Computed values

Task: estimate the PET-OMAD-S+D3(BJ) (machine-learned potential) result for stannite Cu2CdSnSe4 in I-42m.
Answer: average volume per atom 23.2 Å³ per atom
In the lab, it shows a volume of 24.26 Å³/atom (diffraction).

Q: What does PET-OMAD-S (machine-learned potential) give for tetragonal GeZr4O10 in I4/mmm (under 12 GPa pressure)?
A: The average volume per atom is 10.1 Å³ per atom.

Task: estimate the GFN1-xTB (tight binding) result for tetragonal C3Si in P-4m2 (-1% (001) biaxial strain).
Answer: average volume per atom 8.1 Å³ per atom

Q: What does r2SCAN meta-GGA give for orthorhombic AgInPBr in I212121 (under 2 GPa pressure)?
A: The average volume per atom is 27.1 Å³ per atom.

Task: estimate the DFT (PBEsol) result for θ-tantalum nitride (+1.5% (0001) biaxial strain).
Answer: average volume per atom 10.9 Å³ per atom
In the lab, unstrained TaN (P-6m2) shows a volume of 10.78 Å³/atom (diffraction).

Q: What does DFT (PBE) give for B2 NiMn in Pm-3m?
A: The average volume per atom is 12.4 Å³ per atom.
Measurements on it find a volume of 13.23 Å³/atom (diffraction).

Task: estimate the MACE-MPA-0 (machine-learned potential) result for NaBiSe2 in P4/mmm.
Answer: average volume per atom 26.5 Å³ per atom

Task: estimate the AM05 result for GaAlNP in Pmm2.
Answer: average volume per atom 15.1 Å³ per atom

Q: What does EAM (force field) give for tetragonal Fe6PtNi in P4/mmm (uniaxial strain ε = -0.75% along [110]) (remark: doubtful: it relaxed to a cell whose proportions differ from the given one's by over 8%)?
A: The average volume per atom is 11.5 Å³ per atom.

Q: What does DFT (PBEsol) give for zinc blende gallium phosphide?
A: The average volume per atom is 20.1 Å³ per atom.
In the lab, GaP (F-43m) shows a volume of 20.24 Å³/atom (diffraction).

Task: estimate the MACE-MPA-0 (machine-learned potential) result for orthorhombic ZrRuCo5Ge6 in Cmm2 (+1.5% (010) biaxial strain).
Answer: average volume per atom 14.0 Å³ per atom

Task: estimate the SCAN result for cubic GeTe in Fm-3m.
Answer: average volume per atom 26.0 Å³ per atom
Experiment gives it a volume of 27.27 Å³/atom (diffraction).